GGA-PBE run on NaMnO₂ (sodium manganese dioxide) [P2₁/c] finished: volume per atom = 10.9 Å^3/atom; vs measured: NaMnO2 (C2/m): volume 10.70 Å³/atom (diffraction)
r²SCAN run on CeNi₃RhB [P6/mmm] finished: volume per atom = 13.0 Å^3/atom
r2SCAN+U run on Li₂V₅O₁₂ [P1] finished: volume per atom = 13.8 Å^3/atom
r²SCAN run on CuScO₃ [R3̄] finished: volume per atom = 10.6 Å^3/atom